First-principles data

compound  symmetry  case  theory  remark  calculated band gap [eV]  experiment
TiRhCu  I4mm, no. 107  (110)-oriented surface, 4.4 Å thick film  HSE03  -  0.0  -
LaCd3  P63/mmc  -  GGA-PBEsol  -  0.0  -
Al<sub>2</sub>PSb  I-42d, no. 122  -  DFT-LDA  -  1.1  -
In3P2Sb  Cmc21  -  HISS+SOC  -  0.8  -
Ti6C2O  P42/mnm  (001) surface, 9.2 Å film  r2SCAN+D3(BJ)-ATM  -  0.0  -
Ta<sub>2</sub>NiSi<sub>2</sub>  C2/m, no. 12  -  GGA-PBEsol  -  0.0  -
FrRbK<sub>2</sub>Cl<sub>4</sub>  P2/m, no. 10  -  HSE06 hybrid DFT  -  6.0  -
ZrNiGa  P-62m, no. 189  (10-10)-oriented surface, 5.9 Å thick film  HSE06 hybrid DFT  -  0.0  -
zirconium titanate  C2/m, no. 12  -  GGA-PBEsol  -  2.7  ZrTiO4 (alloy, Pbcn): band gap = 3.65 eV (diffuse reflectance at room temperature)
Ba<sub>2</sub>MgF<sub>6</sub>  I4/mmm, no. 139  (100)-oriented surface, 6.0 Å thick film  WC  -  6.4  -
Zr<sub>2</sub>TaSe<sub>4</sub>STe  Cm, no. 8  -  HSE06+D3(BJ)  -  0.0  -
Ba3RuN3  P63/m  (0001) surface, 5.5 Å film  r2SCAN+SOC  -  0.0  -
ScTe<sub>2</sub>  Immm, no. 71  -  HSE06 hybrid DFT  -  0.0  -
WMoGe2Si2  P4/mmm  (110) surface, 6.9 Å film  r2SCAN meta-GGA  -  0.0  -
BaMgBiH  P4/nmm, no. 129  (100)-oriented surface, 9.4 Å thick film  r2SCAN meta-GGA  -  1.4  -
Hf<sub>2</sub>TaSe<sub>6</sub>  R-3, no. 148  two-dimensional crystal, layer count 4  HSE06+D3(BJ)  -  0.0  -
SrCa2Zn2  -  (100) film, about 9 Å thick (on the ordered crystal's own axes), with Li for the outermost Ca  HSE06 hybrid DFT  -  0.0  -
Sr<sub>2</sub>AgGa  P4/mmm, no. 123  (110)-oriented surface, 10.8 Å thick film  HSE06 hybrid DFT  -  0.0  -
MgScRhPd  -  film with its surfaces parallel to the (110) planes, roughly 11 Å in thickness, outermost Mg sites occupied by Cd  HSE06 hybrid DFT  -  0.0  -
Sn<sub>5</sub>SiN<sub>8</sub>  Pm, no. 6  -  CAM-B3LYP  -  4.9  -
GaAl4N2As3  R3m  (11-20) surface, 5.5 Å film  HISS  doubtful: the cells may differ in a second way, such as a distortion that only some of them made, so their differences needn't come from the stated change  1.5  -
RhTaO<sub>4</sub>  P2/c, no. 13  -  HSE06 hybrid DFT  -  2.3  -
SrMgZnGa<sub>2</sub>  I-4m2, no. 119  -  HSE12s  -  0.0  -
Ba<sub>4</sub>Sn<sub>11</sub>Ge  Imm2, no. 44  -  r2SCAN meta-GGA  -  0.0  -